First-principles data

When Al3P2As in Imm2 ((001)-plane biaxial strain: +1.6%) is calculated with r2SCAN, the energy relative to the unstrained cell is 4.377 meV/atom and the mean in-plane stress, positive in tension is 2.032 GPa.
When In5PN2Sb2 in C2/m is calculated with PBEsol, the density is 7.276 g/cm³, the mean distance to the nearest neighbour is 2.512 Å, the lattice constant a is 13.99 Å, the lattice constant b is 3.390 Å, the lattice constant c is 10.31 Å and the β of the conventional cell is 125.1 °.
When ZnPd2Cu in Fm-3m is calculated with HSE03, the density of states within about 0.2 eV of the Fermi level is 0.128 states/eV per atom.
We ran r2SCAN on Ga2Al2P3N in R3m and found that its hole mass (harmonic mean over directions) is 0.295 m_e.
We ran PBEsol on IrIn2 in C2/m ((001)-plane biaxial strain: +1.5%) and found that its theoretical band gap is 0.00 eV.
We ran PET-OMat-S (machine-learned potential) on Ti2Pb in P6_3/mmc and found that its elastic constant C44 is 39.75 GPa, its Poisson's ratio (Hill average) is 0.315, its longitudinal speed of sound in a polycrystal is 4.246 km/s, its transverse speed of sound in a polycrystal is 2.206 km/s and its elastic Debye temperature is 273.9 K.
We ran PBEsol on Rh4Sn7Pb in P-43m and found that its bulk modulus is 111 GPa.
We ran rigid-ion Morse (force field) on Sr2CaO3 in P-3m1 ((0001)-plane biaxial strain: -1%) and found that its volume is 15.6 Å³/atom.
When LiMgIrSn in F-43m is calculated with PET-OMAD-S (machine-learned potential) (remark: without LO-TO splitting), the highest zone-center phonon is 355 cm-1.
We ran r2SCAN on Ta2Nb2Pt in Cm (+3.6% [010] uniaxial strain) and found that its density of states within about 0.2 eV of the Fermi level is 0.762 states/eV per atom, its energy relative to the unstrained cell is 11.07 meV/atom and its uniaxial stress, positive in tension is 5.485 GPa.
When monoclinic hafnia is calculated with r2SCAN, the theoretical smallest direct gap is 4.665 eV. In experiments on HfO2 (P21/c), the smallest direct gap is 5.61 eV (monoclinic, powder, 300 K, diffuse reflectance).
We ran PBEsol on LaRhAl5 in P4/mmm and found that its density of states within about 0.2 eV of the Fermi level is 0.256 states/eV per atom, its shear modulus (Hill average) is 64.06 GPa, its Young's modulus (Hill average) is 156.2 GPa, its elastic constant C11 is 184.8 GPa, its elastic constant C12 is 43.12 GPa and its elastic constant C13 is 46.57 GPa.
When ordered GeAl1.5Ga0.5O4 in P1 is calculated with PBEsol, the volume is 13.9 Å³/atom.
We ran r2SCAN on Ag2CdSnSe2Te2 in Fmm2 and found that its lowest optical phonon at the zone centre (negative if imaginary) is 24.61 cm⁻¹.
When LiNbO3-type zinc metagermanate in R3c is calculated with r2SCAN, the density is 6.516 g/cm³, the mean distance to the nearest neighbour is 1.892 Å, the lattice constant a is 5.016 Å, the lattice constant c is 13.05 Å and the mean distance from Ge to its 6 nearest neighbours is 1.911 Å.
We ran PET-MAD-S 1.6 (machine-learned potential) on AgCuCdSnSeS3 in P1 ((010)-plane biaxial strain: -3%) (remark: without LO-TO splitting) and found that its highest zone-center phonon is 316 cm-1.